Simulation summary

LiGeTaO$_5$ [C2/c, #15] by PBE => cell volume per atom 13 Å3/atom [expt.: volume 12.53 Å³/atom (293 K, diffraction)]
HfTi3S4O4 [Cmmm] by SevenNet-l3i5 (machine-learned potential) => cell volume per atom 15 Å3/atom
Ta$_2$NbCN$_2$ [Amm2, #38] by MACE-MPA-0 (machine-learned potential) => cell volume per atom 12 Å3/atom
Si4Ge3C [P-43m] by MACE-MPA-0 (machine-learned potential) => cell volume per atom 18 Å3/atom
scandium(III) telluride [R$\bar{3}$m, #166] by PBE+D3(BJ) => cell volume per atom 28 Å3/atom [expt.: Sc2Te3 (Fddd): volume 29.41 Å³/atom (298 K, diffraction)]
In$_4$S$_3$ [Pnnm, #58] by r2SCAN+D4 => cell volume per atom 26 Å3/atom
W$_2$Mo$_2$TeS$_3$Se$_4$ [Pm, #6] by r2SCAN+D3(BJ) => cell volume per atom 20 Å3/atom
Hf4N3 [I4/mmm] by MACE-MPA-0 (machine-learned potential) => cell volume per atom 13 Å3/atom
Al2InGa3As6 [Cm] by MACE-MPA-0 (machine-learned potential) => cell volume per atom 25 Å3/atom
Ge$_3$Si$_2$ [Cm, #8] by GFN1-xTB (tight binding) => cell volume per atom 23 Å3/atom
Zn$_3$Cd$_2$S$_4$Se [Cm, #8] by r2SCAN => cell volume per atom 22 Å3/atom
tantalum hemicarbide [P$\bar{3}$1m, #162] by PET-MAD-S 1.6 (machine-learned potential) => cell volume per atom 14 Å3/atom [expt.: Ta2C (P-3m1): volume 13.77 Å³/atom (293 K, diffraction)]
Ga4Te2SeS [Pm] by PET-OMAD-S+D3(BJ) (machine-learned potential) => cell volume per atom 25 Å3/atom
chalcopyrite ZnSiAs2 [I-42d] by r2SCAN => cell volume per atom 21 Å3/atom
MgY2Ge2 [P4/mbm] by PBE => cell volume per atom 23 Å3/atom
titanium orthosilicate [I4$_1$md, #109] by rigid-ion Morse (force field) => cell volume per atom 9 Å3/atom
Ga$_6$P$_3$Sb$_2$As [Pm, #6] by PBEsol => cell volume per atom 23 Å3/atom
Rb$_2$Cs$_2$Se$_3$S$_3$ [Cm, #8] by PET-MAD-S 1.6 (machine-learned potential) => cell volume per atom 35 Å3/atom
In$_2$AlPAs$_2$ [Cm, #8] by r2SCAN => cell volume per atom 26 Å3/atom
AlInP2 [P-4m2] by WC => cell volume per atom 23 Å3/atom
alpha-aluminum by optB88-vdW => cell volume per atom 17 Å3/atom [expt.: volume 16.60 Å³/atom (diffraction)]
In$_2$Ga$_4$As$_3$P$_3$ [Cm, #8] by LDA => cell volume per atom 23 Å3/atom
monoclinic AlInGa4P4As2 [Cm, #8] by PET-MAD-S 1.6 (machine-learned potential) => cell volume per atom 22 Å3/atom
Mg2SnO4 [Pbam] by rigid-ion Morse (force field) => cell volume per atom 11 Å3/atom
InAlPBi [Cm] by PBE => cell volume per atom 30 Å3/atom
CaZn$_3$Cu$_2$ [Cmmm, #65] by LDA => cell volume per atom 15 Å3/atom
zirconia [P4$_2$/nmc, #137] by revPBE => cell volume per atom 12 Å3/atom [expt.: volume 11.13 Å³/atom (diffraction)]
Ti$_3$CN$_2$ [P$\bar{3}$m1, #164] by PBE => cell volume per atom 10 Å3/atom
zirconium monogermanide [Fm$\bar{3}$m, #225] by PBEsol => cell volume per atom 20 Å3/atom
HfLiGa [P$\bar{6}$m2, #187] by PBE => cell volume per atom 17 Å3/atom
Ga$_3$Al$_5$Sb$_7$As [P1, #1] by PBE => cell volume per atom 29 Å3/atom
NiAgCu$_2$ [P3m1, #156] by r2SCAN => cell volume per atom 13 Å3/atom